When Zn substituting for Co in fluorite-type CoSi2 (Fm-3m) (1 in 8) is calculated with LDA, the lattice constant a is 5.329 Å, the mean distance from the doped site to its 8 nearest neighbours is 2.431 Å and the change in volume per atom is 2.410 %.
When a substitutional I impurity at the Te site (ITe) (next to 1 Hf and 2 Ta) in hafnium tantalum telluride (HfTaTe₄) (P2/m, No. 10) (25% I doping) is calculated with rev-vdW-DF2, the lattice constant a is 6.693 Å, the lattice constant b is 3.775 Å, the lattice constant c is 6.851 Å, the mean distance from the doped site to its 3 nearest neighbours is 2.926 Å and the change in volume per atom is 2.815 %.
When a (100)-oriented slab of indium aluminum nitride (In₂AlN₃) (roughly 10 angstroms thick, using the ordered phase's crystallographic axes) is calculated with PBE, the lattice constant a is 5.500 Å, the lattice constant b is 5.924 Å, the mean distance to the nearest neighbour is 1.980 Å and the height between the outermost atoms is 8.352 Å.
When tungsten molybdenum silicide (W₂MoSi₆) (C2/m, No. 12) is calculated with PBE, the lattice constant a is 8.504 Å, the lattice constant b is 3.225 Å and the lattice constant c is 9.678 Å.
When Fe₅B₂Si (I4/mcm, No. 140) is calculated with LDA, the lattice constant a is 5.412 Å and the lattice constant c is 9.888 Å. When it is measured, a = 5.556, c = 10.348 Å (tetragonal Cr5B3-type, X-ray powder diffraction).
We ran PBEsol on a substitutional Sn impurity at the Al site (SnAl) in LiAlS₂ (lithium aluminum disulfide) (R3m, No. 160) (on 1 of 7 sublattice sites) and found that its lattice constant a is 3.806 Å, its lattice constant c is 19.22 Å, its mean distance from the doped site to its 4 nearest neighbours is 2.638 Å and its change in volume per atom is 3.240 %.
We ran PBE on PtPdGeSi (P2₁/m, No. 11) and found that its lattice constant a is 5.749 Å, its lattice constant b is 3.600 Å and its lattice constant c is 6.193 Å.
When EuGe2-type calcium disilicide (P3̄m1, No. 164) is calculated with PBE, the lattice constant a is 3.896 Å, the lattice constant c is 4.943 Å, the density is 2.460 g/cm³, the mean distance to the nearest neighbour is 2.618 Å and the mean distance from Si to its 3 nearest neighbours is 2.407 Å. In experiments on it, a = 3.85, c = 5.2 Å (diffraction). In experiments on CaSi2 (R-3m), the density is 2.5 g/cm³ (298 K).
We ran PBEsol on a (100)-oriented slab of strontium tin phosphide (SrSnP) (roughly 9 angstroms thick, using the ordered phase's crystallographic axes) and found that its lattice constant a is 4.325 Å, its lattice constant b is 8.892 Å, its mean distance to the nearest neighbour is 2.622 Å and its height between the outermost atoms is 6.413 Å.
When B substituting for Ge (site 2 of 2) in MgZnGe2O6 (R3) (1 in 8) is calculated with PBEsol, the lattice constant a is 4.941 Å, the lattice constant c is 13.93 Å, the mean distance from the doped site to its 6 nearest neighbours is 2.135 Å and the change in volume per atom is -0.756 %.
When Sb₄Se₃Te₃ (Pm, No. 6) is calculated with PBE+D3(BJ), the lattice constant a is 7.188 Å, the lattice constant b is 4.152 Å and the lattice constant c is 10.05 Å.
We ran PBE+D3(BJ) on InTe (indium(II) telluride) (P6₃/mmc, No. 194) and found that its lattice constant a is 4.314 Å and its lattice constant c is 17.59 Å.
When a substitutional I impurity at the Se site (ISe) in RuSe₂ (ruthenium diselenide) (Pnnm, No. 58) (25% I doping) is calculated with PBE, the lattice constant a is 5.250 Å, the lattice constant b is 6.169 Å, the lattice constant c is 3.856 Å, the mean distance from the doped site to its 4 nearest neighbours is 2.746 Å and the change in volume per atom is 11.51 %.
When a substitutional Zn impurity at the Mn site (ZnMn) in MnCr₂S₄ (manganese thiochromite) (I4₁/amd, No. 141) (on 1 of 4 sublattice sites) is calculated with LDA, the lattice constant a is 6.914 Å, the lattice constant c is 9.772 Å, the mean distance from the doped site to its 4 nearest neighbours is 2.290 Å and the change in volume per atom is 2.753 %.
We ran PBEsol on a substitutional Si impurity at the P site (SiP) (site 1 of 4) in In₅P₄As (R3m, No. 160) (on 1 of 16 sublattice sites) and found that its lattice constant a is 4.185 Å, its lattice constant c is 51.50 Å, its mean distance from the doped site to its 4 nearest neighbours is 2.553 Å and its change in volume per atom is 0.328 %.
When a substitutional Se impurity at the S site (SeS) in 2H-stannic sulfide (P3̄m1, No. 164) (on 1 of 18 sublattice sites) is calculated with PBE+D3(BJ), the lattice constant a is 3.673 Å, the lattice constant c is 5.808 Å, the mean distance from the doped site to its 3 nearest neighbours is 2.690 Å and the change in volume per atom is 0.831 %.
When Ti₂N₂O (Cmc2₁, No. 36) is calculated with PBE, the lattice constant a is 10.09 Å, the lattice constant b is 6.053 Å, the lattice constant c is 5.465 Å, the density is 2.780 g/cm³, the mean distance to the nearest neighbour is 1.859 Å and the mean distance from O to its 2 nearest neighbours is 1.825 Å.
When Cd substituting for Zn in MgZnSe2 (P3m1) (1 in 9) is calculated with PBEsol, the lattice constant a is 4.107 Å, the lattice constant c is 6.727 Å, the mean distance from the doped site to its 4 nearest neighbours is 2.638 Å and the change in volume per atom is 1.305 %.
We ran PBEsol on Ti4AlC2Sb (P-6m2) and found that its lattice constant a is 3.116 Å and its lattice constant c is 13.42 Å.
We ran PBE on Al substituting for Cd (next to 4 Te) in ZnCd3Se2Te2 (P3m1) (1 in 12) and found that its lattice constant a is 4.437 Å, its lattice constant c is 14.67 Å, its mean distance from the doped site to its 4 nearest neighbours is 2.668 Å and its change in volume per atom is -0.441 %.
When Si substituting for Al (next to 4 Ag and 8 Al) in AgAl3 (P4/mmm) (under -1% of biaxial strain in the (001) plane, 16.7% Si) is calculated with PBE, the lattice constant a is 2.860 Å, the lattice constant c is 8.067 Å, the mean distance from the doped site to its 12 nearest neighbours is 2.861 Å and the change in volume per atom is 0.220 %.
When a substitutional vanadium impurity at the Mo site (next to 6 Se) in MoSeTe (P6̄m2, No. 187) (on 1 of 8 sublattice sites) is calculated with rev-vdW-DF2, the lattice constant a is 3.423 Å, the lattice constant c is 13.39 Å, the mean distance from the doped site to its 6 nearest neighbours is 2.516 Å and the change in volume per atom is -0.795 %.
When WMoC (P21212) is calculated with PBEsol, the lattice constant a is 4.714 Å, the lattice constant b is 5.177 Å, the lattice constant c is 6.022 Å, the density is 13.19 g/cm³, the mean distance to the nearest neighbour is 2.090 Å and the shortest distance between two atoms is 2.083 Å.
When Ge₂SbGaTe₅ (P3m1, No. 156) is calculated with rVV10, the lattice constant a is 4.272 Å, the lattice constant c is 17.07 Å, the density is 6.001 g/cm³, the mean distance to the nearest neighbour is 2.965 Å and the mean distance from Te to its 3 nearest neighbours is 2.973 Å.